{"formula": "BaTaO₂F₃", "sg": "P4/nmm", "xc": "Slack's formula on r2SCAN's elastic constants", "phonon thermal conductivity at room temperature (Slack model) [W/m-K]": 8.3}
{"formula": "CsBaCl₃", "sg": "Pnma", "xc": "r2SCAN+rVV10", "volume per atom [A^3/atom]": 35.2}
{"formula": "FeW₄N₆", "sg": "P-3m1", "xc": "r2SCAN meta-GGA", "remark": "the magnetic order is undecided", "net magnetic moment μ [Bohr magnetons per atom]": 0.00}
{"formula": "TlCrTe2", "sg": "P-3m1", "xc": "HSE06 hybrid DFT", "theoretical electronic band gap [eV]": 0.00}
{"formula": "Al₃O₂", "sg": "P-3m1", "xc": "r2SCAN meta-GGA", "D_calc [g/cm³]": 3.29, "E_hull (compound itself excluded from the hull) [meV per atom]": 165, "atomisation energy per atom [eV/atom]": 5.33, "DOS at E_F [per eV per atom]": 0.09}
{"formula": "Ca₃VN₃", "sg": "Cmcm", "xc": "DFT (PBE)", "D_calc [g/cm³]": 3.15, "E_hull (compound itself excluded from the hull) [meV per atom]": -28, "atomisation energy per atom [eV/atom]": 4.91}
{"formula": "alpha-PbF₂", "xc": "r2SCAN+rVV10", "net magnetic moment μ [Bohr magnetons per atom]": 0.00}
{"formula": "Cs₂AgNbSe₄", "sg": "Fddd", "xc": "r2SCAN meta-GGA", "D_calc [g/cm³]": 4.53, "E_hull (compound itself excluded from the hull) [meV per atom]": 14, "atomisation energy per atom [eV/atom]": 3.73}
{"formula": "K2AgF6", "sg": "C2/m", "xc": "PBE0", "electronic band gap at the PBE0 level [eV]": 2.87}
{"formula": "TaNb₃B₄", "sg": "Pmm2", "xc": "DFT (PBE)", "volume per atom [A^3/atom]": 11.4}
{"formula": "Nb₂PTe₂", "sg": "R-3m", "xc": "r2SCAN+rVV10", "net magnetic moment μ [Bohr magnetons per atom]": 0.00}
{"formula": "CsScF₄", "sg": "P4/mmm", "xc": "r2SCAN meta-GGA", "D_calc [g/cm³]": 3.78, "atomisation energy per atom [eV/atom]": 5.26}
{"formula": "ThRu₂Ge₂", "sg": "I4/mmm", "xc": "r2SCAN meta-GGA", "volume per atom [A^3/atom]": 18.2}
{"formula": "Sn5Sb2Te6Se2", "sg": "P-3m1", "xc": "HSE06 hybrid DFT", "theoretical electronic band gap [eV]": 0.28}
{"formula": "BaV2P2", "sg": "I4/mmm", "xc": "DFT (PBEsol)", "volume per atom [A^3/atom]": 19.0}
{"formula": "Li₅Te₂Br", "sg": "R3m", "xc": "HSEsol", "theoretical E_g (direct) [eV]": 3.48, "D_calc [g/cm³]": 3.38, "E_hull (compound itself excluded from the hull) [meV per atom]": 43}
{"formula": "BaSrIn2Sn2", "sg": "P63/mmc", "xc": "r2SCAN meta-GGA", "volume per atom [A^3/atom]": 33.5}
{"formula": "NaV3O8", "sg": "C2/c", "xc": "r2SCAN+U", "D_calc [g/cm³]": 3.92, "E_hull (compound itself excluded from the hull) [meV per atom]": 56}
{"formula": "La(OH)₃·5H₂O", "sg": "P1", "xc": "r2SCAN+rVV10", "ΔH_f [eV/atom]": -1.35}
{"formula": "KFeO", "sg": "I4/mmm", "xc": "r2SCAN meta-GGA", "D_calc [g/cm³]": 2.97, "E_hull (compound itself excluded from the hull) [meV per atom]": 212, "atomisation energy per atom [eV/atom]": 3.84}
{"formula": "RbPoF₅", "sg": "I4mm", "xc": "r2SCAN meta-GGA", "volume per atom [A^3/atom]": 32.2}
{"formula": "Gd2Ag2Zn", "sg": "P4/mbm", "xc": "r2SCAN meta-GGA", "ΔH_f [eV/atom]": -0.20}
{"formula": "LuHf₄O₃", "sg": "R-3m", "xc": "HSE06 hybrid DFT", "D_calc [g/cm³]": 13.20}
{"formula": "HfMn₆Sn₆", "sg": "P6/mmm", "xc": "r2SCAN meta-GGA", "volume per atom [A^3/atom]": 18.7}
{"formula": "PbCu₂O₂", "sg": "P2₁/c", "xc": "HSE06 hybrid DFT", "theoretical E_g (direct) [eV]": 2.30, "observed": "PbCu2O2 (C2/c): band gap 1.7 eV (powder, optical measurement)"}
{"formula": "TlZnCl3", "sg": "Cmcm", "xc": "r2SCAN meta-GGA", "volume per atom [A^3/atom]": 23.9}
{"formula": "PrAcN2", "sg": "Pna21", "xc": "HSE06 hybrid DFT", "remark": "4f levels left out", "theoretical electronic band gap [eV]": 1.71}
{"formula": "SrNi₂O₅", "sg": "P-1", "xc": "r2SCAN+U", "D_calc [g/cm³]": 4.93}
{"formula": "BeF₂", "sg": "I-43m", "xc": "r2SCAN meta-GGA", "volume per atom [A^3/atom]": 16.0, "observed": "volume 17.24 Å³/atom (diffraction)"}
{"formula": "Ti2VFe3C", "sg": "I41/amd", "xc": "r2SCAN meta-GGA", "highest magnetic moment on any atom [Bohr magnetons]": 2.49, "saturation magnetization [T]": 0.64, "magnitude of the spin polarisation of the Fermi-level density of states [%]": 17, "E(lowest non-FM order) − E(FM) [meV per magnetic atom]": 158.6}
{"formula": "SrFe₂As₂", "sg": "I4/mmm", "xc": "DFT (PBE)", "D_calc [g/cm³]": 6.12, "E_hull (compound itself excluded from the hull) [meV per atom]": -38, "atomisation energy per atom [eV/atom]": 4.03, "DOS at E_F [per eV per atom]": 0.18, "observed": "density 6.098 g/cm³ (ThCr2Si2 type, single crystal, 250 K, single-crystal x-ray diffraction)"}
{"formula": "RbEuHf2O6", "sg": "P-31m", "xc": "PBEsol with Hubbard-I f levels", "theoretical band gap in the Hubbard-I approximation (zero or set by a 4f level) [eV]": 3.1}